* Na2Se2S in Cmc21: GW (G0W0 from PBE) calculated band gap 1.66 eV
* aluminum(001) in Fm-3m, no. 225, thickness t = 4.0 Å: GGA-PBE calculated band gap 0.00 eV; vs expt.: bulk Al (Fm-3m): band gap 0 eV (a metal, no gap)
* Ni1 Pd1 Si4 in R-3m, no. 166: GGA-PBE calculated band gap 0.00 eV
* Ge6 Nb2 Ta1 in C222, no. 21: GGA-PBEsol calculated band gap 0.00 eV
* Ba4 Cl5 F3 in Pm, no. 6: GGA-PBEsol calculated band gap 5.12 eV
* Bi1 Ge1 Sb1 Te4 in R3m, no. 160, 2D form, 1 monolayer: LDA calculated band gap 0.84 eV; vs expt.: bulk Bi1 Ge1 Sb1 Te4 (trigonal, R-3m): band gap 0.2 eV
* In2AlP2Sb in Imm2: r²SCAN calculated band gap 0.70 eV
* Al5P2As3 in R3m, (11-20) surface, 8.0 Å film: HSE calculated band gap 1.93 eV
* Hf2SnGeO8 in I-4m2: HSE06@PBE calculated band gap 4.97 eV
* Hf1 Si2 Ta1 in R-3m, no. 166: GGA-PBEsol calculated band gap 0.00 eV
* zincblende aluminium phosphide(110), thickness t = 17.4 Å: HSE calculated band gap 1.89 eV; vs expt.: bulk AlP (F-43m): band gap 2.45 eV (300 K, indirect)
* Ag1 As1 Ca1(11-20) in P6<sub>3</sub>/mmc, no. 194, thickness t = 4.4 Å: GGA-PBEsol calculated band gap 0.50 eV
* Nb1 P1 S1 in Immm, no. 71: optB88-vdW calculated band gap 0.00 eV; vs expt.: band gap 0 eV (a metal, no gap)
* HfSiO4 in Cmmm: r2SCAN+D3(BJ)-ATM calculated band gap 2.43 eV; vs expt.: HfSiO4 (amorphous): band gap 6.0 eV
* Mo1 Si4 W1(010) in Cmmm, no. 65, thickness t = 11.7 Å: r²SCAN calculated band gap 0.00 eV
* spinel silicon nitride: HSE06@PBE calculated band gap 4.66 eV; vs expt.: band gap 4.8 eV (cubic spinel, powder, soft X-ray absorption and emission spectroscopy)
* orthorhombic sodium fluoborate(001), thickness t = 3.5 Å: GGA-PBEsol calculated band gap 7.56 eV
* Rb1 S2 Y1(11-20) in R-3m, no. 166, thickness t = 8.2 Å: GGA-PBEsol calculated band gap 2.44 eV; vs expt.: Rb1 S2 Y1 (R-3m): band gap 4.04 eV (doped, band edge in photoluminescence excitation)
* AgAlTe2 in I-42d, (110) surface, 6.6 Å film: HSE06@PBE calculated band gap 1.20 eV; vs expt.: bulk AgAlTe2 (chalcopyrite, I-42d): band gap 2.27 eV (300 K)
* GeSi2N4 in P21/m: GFN1-xTB (tight binding) calculated band gap 3.69 eV
* Mg1 Te3 Zn2(11-20) in P3m1, no. 156, thickness t = 4.4 Å: HSE06@PBE calculated band gap 3.34 eV
* Al2 Se1 Te1 in R3m, no. 160: LDA calculated band gap 0.89 eV
* HfSnO4 in I41/amd, (110) surface, 9.6 Å film: PBE0@PBE calculated band gap 4.28 eV
* HfTe5 in Cmcm, sheet, 1 layer: GGA-PBEsol calculated band gap 0.00 eV; vs expt.: bulk HfTe5 (Cmcm): band gap 0.03 eV (single crystal, 185 K, ARPES)